Benchmark for NaCl-type NpTe

### Bulk modulus
| source | value | notes |
|---|---|---|
| r2SCAN | 60 GPa | calculated |
| PBEsol | 66.42 GPa | calculated |
| LDA | 74.12 GPa | calculated |
| PET-OMat-S (machine-learned potential) | 59.19 GPa | calculated |
| r2SCAN+rVV10 | 63 GPa | calculated |
| expt. | 62 GPa | - |

### Lattice constant a
| source | value | notes |
|---|---|---|
| PBEsol | 6.102 Å | calculated |
| expt. | 6.198 Å | NaCl type |